DFT results

Si2CGe (No. 115), B substituting for C, 25% B doping by MS2 => density of states within about 0.4 eV of the Fermi energy 0.206 states/eV per atom
Cd4TeSe3 (P-43m) by bond-order (force field) => bulk modulus B0 42 GPa
α-V2O5, 2D sheet, N = 2 layers by LDA => CBM depth below vacuum 7.26 eV; vs measured: V2O5 (Pmmn): electron affinity 6.46 eV
VTaC2 (No. 123), W substituting for Ta, substitution level 1/8 by r2SCAN => cell parameter a 3.062 Å, c-axis length 4.316 Å, mean dopant-site bond length (CN = 6) 2.151 Å, relative variation of the volume per atom -0.578 %
Hf2Ga (No. 140) by r2SCAN => density of states within about 0.2 eV of the Fermi energy 0.867 states/eV per atom
AuCuIn8 (No. 21) by LDA (remark: doubtful) => density of states within about 0.2 eV of the Fermi energy 0.363 states/eV per atom
AlB2-type CrB2 by LDA => density of states within about 0.4 eV of the Fermi energy 0.759 states/eV per atom, spin polarization near the Fermi level 44.93 %, largest single-site spin moment (m_max) 0.691 μ_B; vs measured: ordered moment 0.5 μB (hexagonal C32 (AlB2-type), single crystal, for Cr, neutron scattering)
Pb2SSe (100) surface (No. 129), 6.4-Å-thick slab by HSE06@PBE => valence band maximum below the vacuum level 4.89 eV
wurtzite InN (11-20) surface (No. 186), 3.6-Å-thick slab by HSEsol => calculated band-gap energy 1.97 eV; vs measured: bulk InN (P63mc): band gap 0.7 eV (approximate)
Zr3Ag (P4/mmm), Cd substituting for Ag, under -1% of biaxial strain in the (001) plane, 1 in 8 by PBEsol => cell parameter a 4.301 Å, c-axis length 4.416 Å, mean dopant-site bond length (CN = 12) 3.084 Å, relative variation of the volume per atom 0.330 %
IrO2 (P42/mnm), (100) surface, 4.5 Å film by PBEsol => vacuum work function 6.09 eV
WMo2SnTe8 (No. 6), As substituting for Te (site 8 of 8), substitution level 1/16 by r²SCAN+D3(BJ) => density of states within about 0.4 eV of the Fermi energy 0.425 states/eV per atom